DFT results

crystal & space group & case & expt. & method & remark & result \\
\hline
wurtzite CdS & P63mc & - & C13 = 45.67 GPa (wurtzite, single crystal, 300 K, adiabatic), C33 = 93.8 GPa, C44 = 15 GPa, Poisson's ratio = 0.38 (hexagonal, polycrystal, 293 K), longitudinal speed of sound = 4500 m/s (hexagonal, point group 6mm, single crystal, extensional mode), transverse speed of sound = 1.8 km/s (300 K) & DFT (PBEsol) & - & elastic constant C13 45.42 GPa; elastic constant C33 95.87 GPa; elastic constant C44 14.98 GPa; Poisson's ratio (Hill average) 0.372; longitudinal speed of sound in a polycrystal 4.188 km/s; transverse speed of sound in a polycrystal 1.893 km/s \\
RhCuAl$_2$ & P4/mmm, tetragonal & - & - & WC & - & density of states within about 0.2 eV of the Fermi level 0.294 states/eV per atom; mean Fermi velocity 7.150 10⁵ m/s \\
C15 ZrZn2 & Fd-3m & -3% uniaxial strain along [001] & unstrained ZrZn2 (Fd-3m): volume = 16.86 Å³/atom (diffraction) & DFT (PBEsol) & - & volume 15.9 Å³/atom \\
IrRhAg2 & P3m1 & - & - & r2SCAN meta-GGA & without LO-TO splitting & top optical phonon 221 cm-1 \\
NbMo$_3$ & P4/mmm, tetragonal & - & - & DFT (PBEsol) & - & density of states within about 0.2 eV of the Fermi level 0.497 states/eV per atom; mean Fermi velocity 7.304 10⁵ m/s; shear modulus (Hill average) 111.6 GPa; Young's modulus (Hill average) 292.4 GPa; elastic constant C11 396.6 GPa; elastic constant C12 218.9 GPa \\
hcp Mg & P6$_3$/mmc, hexagonal & - & resistivity = 4.5 μΩ cm (hexagonal, single crystal, in the basal plane, 298 K), resistivity = 3.78 μΩ cm (hcp, single crystal, along c), electron–phonon coupling constant = 0.29 (hcp, tunnelling, proximity tunnel effect) & DFT (PBEsol) & - & resistivity from phonons at 300 K (in the basal plane) 4.020 μΩ cm; resistivity from phonons at 300 K (along c) 3.460 μΩ cm; electron-phonon coupling constant λ 0.242; electrons' mean free path at 300 K 25.97 nm \\
antifluorite Li2Te & Fm-3m & at 3 GPa & - & DFT (PBEsol) & - & bulk modulus 39 GPa \\
HgCdS$_2$ & P3m1, trigonal & - & - & DFT (PBEsol) & - & lowest optical phonon at the zone centre (negative if imaginary) 30.77 cm⁻¹; mean lattice thermal conductivity at 300 K 2.022 W/(m K); lattice thermal conductivity across the c axis at 300 K 2.229 W/(m K); lattice thermal conductivity along the c axis at 300 K 1.608 W/(m K); mean lattice thermal conductivity at 300 K with a single isotope of each element 2.047 W/(m K) \\
cubic SrF2 & Fm-3m & - & - & DFT (PBE) & doubtful & hole mass (harmonic mean over directions) 2.285 m_e \\
BN & F-43m, cubic & - & BN (hexagonal (layered), P63/mmc): smallest direct gap = 6.42 eV (film, 300 K, photocurrent excitation spectroscopy) & B3PW91 & - & calculated smallest direct gap 10.85 eV \\
CdAlGaS$_4$ & I-4, tetragonal & - & - & DFT-LDA & - & energy of formation -0.93 eV/atom \\
β-HgS & F-43m, cubic & - & HgS (F-43m): optical gap = 0.54 eV (film, absorption edge from transmission and reflection) & HSE06 hybrid DFT & - & calculated band gap 0.42 eV \\